Simulation summary

Stillinger-Weber (force field) run on HgCd7S6Te2 [P3m1] finished: volume = 27 Å3/atom
DFT-r2SCAN run on Hf2P [P-62m], under biaxial strain of -3% in the (0001) plane finished: volume = 17 Å3/atom
DFT-PBEsol run on Ta2IrCo5 [Amm2] finished: volume = 12 Å3/atom
LAK run on CrTe2 [Pa-3], spins ferromagnetic (remark: doubtful) finished: volume = 29 Å3/atom
r²SCAN+rVV10 run on wurtzite boron monophosphide finished: volume = 12 Å3/atom; vs measured: BP (F-43m): volume 11.68 Å³/atom (diffraction)
MACE-MPA-0 (machine-learned potential) run on HfWO5 [Pmm2], under biaxial strain of -1% in the (001) plane finished: volume = 14 Å3/atom
rigid-ion Morse (force field) run on aluminium oxide [R3m], +2.4% axial strain in the [0001] direction finished: volume = 9 Å3/atom; vs measured: unstrained Al2O3 (R-3c): volume 8.47 Å³/atom (diffraction)
GFN1-xTB (tight binding) run on PbGeSi10 [Cm] finished: volume = 24 Å3/atom
DFT (LDA) run on TiSSe [R3m] finished: volume = 19 Å3/atom
PW91 run on RbLiSr2Cl6 [P4/mmm], at 3 GPa finished: volume = 32 Å3/atom
DFT (LDA) run on rhombohedral elemental antimony [R-3m], under biaxial strain of +1% in the (0001) plane finished: volume = 30 Å3/atom; vs measured: unstrained Sb (R-3m): volume 29.96 Å³/atom (4 K, diffraction)
DFT-PBE run on LaH3O3 [P6_3] (remark: doubtful) finished: volume = 10 Å3/atom